Calculated properties

We ran AM05 on AgBiSb<sub>2</sub>Te<sub>4</sub> [Pmmm, No. 47] (remark: doubtful: it includes the strain energy of another functional's geometry) and found that its ΔE relative to the I4/mmm configuration is -4.616 meV atom⁻¹. We ran r²SCAN on the chromium molybdenum arsenide CrMoAs<sub>2</sub> [Pmc2<sub>1</sub>, No. 26] and found that its distance from Cr to its farthest first-shell neighbor is 2.549 Å. When BaSrPt2Zn3 [Cm] is calculated with PET-OMat-S (machine-learned potential), the formation energy is -0.59 eV per atom. When CdI2-type HfTe<sub>2</sub> is calculated with rev-vdW-DF2, the mean atomic volume is 29.8 Å³/atom. We ran PBEsol on Cu4NiCd [P4/mmm] and found that its density is 9.399 g/cm^3, its average nearest-neighbor distance is 2.491 Å, its unit-cell edge length a is 2.825 Å, its unit cell dimension c is 9.415 Å and its mean bond length between the Cu site and its 12 nearest neighbours is 2.620 Å. When Al4SiC4 [P63mc] (-3% biaxial strain in the (0001) plane) is calculated with HSE06, the unit-cell edge length a is 3.171 Å, the unit cell dimension c is 21.86 Å, the density is 3.212 g/cm^3, the average nearest-neighbor distance is 1.910 Å, the shortest Al–neighbor distance in the first coordination shell is 1.865 Å and the distance from Al to its farthest first-shell neighbor is 2.096 Å. In experiments on unstrained Al4SiC4 (hexagonal, P63mc), the density is 3.03 g/cm³. In experiments on unstrained Al4SiC4 (hexagonal, P63mc), a = 3.28, c = 21.7 Å (X-ray diffraction). When the nickel phosphide Ni<sub>2</sub>P [I4/mcm, No. 140] (on the lattice of Ni2B) is calculated with BEEF-vdW, the average DOS within approximately ±0.2 eV of the Fermi level is 0.322 states/eV per atom. When Ru<sub>5</sub>Ni<sub>2</sub>Sn<sub>4</sub> intermetallic [P3m1, No. 156] is calculated with PBEsol+DMFT, the largest long-lived d-shell local moment in the paramagnetic state is 0.744 Bohr magnetons, the max. instantaneous d moment is 1.719 Bohr magnetons and the mass enhancement m*/m is 1.612. We ran r²SCAN on In6PAs5 [C222] (+3% biaxial strain in the (100) plane) and found that its unit-cell edge length a is 5.873 Å, its lattice constant b is 18.77 Å, its unit cell dimension c is 6.258 Å, its density is 5.270 g/cm^3, its average nearest-neighbor distance is 2.638 Å and its shortest In–neighbor distance in the first coordination shell is 2.602 Å. When CsICl6 [R-3] (-4.5% biaxial strain in the (0001) plane) is calculated with mBJ (remark: doubtful), the average electron effective mass is 2.05 m_e. When the lanthanum yttrium copper oxide La<sub>2</sub>YCu<sub>3</sub>O<sub>6</sub> [C2/m, No. 12] (-1.5% biaxial strain in the (001) plane) is calculated with PBEsol, the distance from O to its farthest first-shell neighbor is 1.802 Å and the out-of-plane strain normal to (001) is 1.948 %. We ran PBEsol on beta-Li<sub>3</sub>TaO<sub>4</sub> [C2/c, No. 15] (-3% uniaxial strain along [100]) and found that its calculated band gap E<sub>g</sub> is 4.50 eV. In the lab, unstrained Li3TaO4 (C2/c) shows a smallest direct gap of 4.85 eV (diffuse reflectance). We ran HSE06 on MgCd3S2Se2 [R3m] (+1% biaxial strain in the (0001) plane) and found that its mean atomic volume is 21.2 Å³/atom. When the cerium iron silicide CeFeSi<sub>2</sub> [Cmcm, No. 63] is calculated with LDA, the average DOS within approximately ±0.2 eV of the Fermi level is 1.201 states/eV per atom. When NpP [Fm-3m] is calculated with PBEsol, the average DOS within approximately ±0.2 eV of the Fermi level is 3.302 states/eV per atom, the mean carrier speed at the Fermi energy is 0.914 10⁵ m/s, the spin polarization P close to the Fermi level is 87.31 %, the Voigt–Reuss–Hill shear modulus is 34.64 GPa, the E<sub>VRH</sub> is 93.29 GPa and the elastic modulus C<sub>11</sub> is 278.1 GPa. When hcp Ta [P6<sub>3</sub>/mmc, No. 194] is calculated with HSE06 (remark: doubtful: it includes the strain energy of another functional's geometry), the E − E(Cccm) is 240.0 meV atom⁻¹.